Simulation summary

| crystal | symmetry | case | method | remark | result | expt. |
|---|---|---|---|---|---|---|
| Al₂In₃P₂Sb₃ | R3m, #160 | - | r²SCAN | - | cell length a 4.321 Å; c lattice constant 53.62 Å; calculated density 4.745 g cm⁻³; mean nearest-neighbour (NN) spacing 2.607 Å; shortest In nearest-neighbour distance 2.561 Å; distance from In to its farthest first-shell neighbor 2.801 Å | - |
| AlZnSbTe | R3m, #160 | -1% [11̄00] uniaxial strain | GGA-PBEsol | doubtful | ε_s 12.5 | - |
| GaAg₂BSeS₃ | P1, #1 | - | r²SCAN | - | average distance between each Se atom and its closest neighbour 2.105 Å | - |
| wurtzite GaAs | - | (112̄0) in-plane biaxial strain of -3% | GFN1-xTB (tight binding) | - | lowest ω_opt(Γ) (< 0 if imaginary) 40.26 cm-1 | - |
| InCuMg₂Se₄ | Cm, #8 | - | GGA-PBEsol | - | volume 25.1 Å^3/atom | - |
| PdRuSc₂ | P4/mmm, #123 | - | HSE06 | - | volume 17.0 Å^3/atom | - |
| TiSn₄S₄Se₆ | P3m1, #156 | +2.25% biaxial strain parallel to (0001), zero out-of-plane strain | rVV10 | without LO-TO splitting | highest optical phonon frequency at Γ 291 cm-1 | - |
| Sn₄NiAu | P4/mmm, #123 | - | r²SCAN | - | volume 22.7 Å^3/atom | - |
| SnMgO₃ | P2₁/m, #11 | at the lattice parameters of MgGeO₃ | GGA-PBEsol | - | computed smallest direct gap 1.706 eV | - |
| wolframite NbInO₄ | - | - | GGA-PBEsol | - | volume 12.0 Å^3/atom | volume = 11.96 Å³/atom (diffraction) |
| Cd₃SrS₄ | P4/mmm, #123 | - | PET-OMAD-S (machine-learned potential) | - | lowest ω_opt(Γ) (< 0 if imaginary) 28.97 cm-1 | - |
| CuAl2-type In₂Ag | - | at p = 2 GPa | HISS | - | lowest ω_opt(Γ) (< 0 if imaginary) 57.36 cm-1 | - |
| Al₄CO₄ | Cmc2₁, #36 | -1% [010] uniaxial strain | GGA-PBEsol | - | lowest ω_opt(Γ) (< 0 if imaginary) 151.6 cm-1; mean high-frequency relative permittivity 3.366; polarization-averaged long-wavelength refractive index 1.835 | unstrained Al4CO4 (orthorhombic): refractive index = 2.01 (at 589 nm, greatest principal value) |
| ordered In₀.₂₅Ga₀.₇₅As | R3m, #160 | - | PET-OMat-S (machine-learned potential) | - | volume 25.3 Å^3/atom | - |
| Ca₂N₂S | C2/c, #15 | - | GGA-PBEsol | - | computed band gap 0.00 eV | - |
| Zn₂Au₂Sr | Fmmm, #69 | - | BLYP | - | average DOS within approximately ±0.4 eV of the Fermi level 0.425 states/eV per atom | - |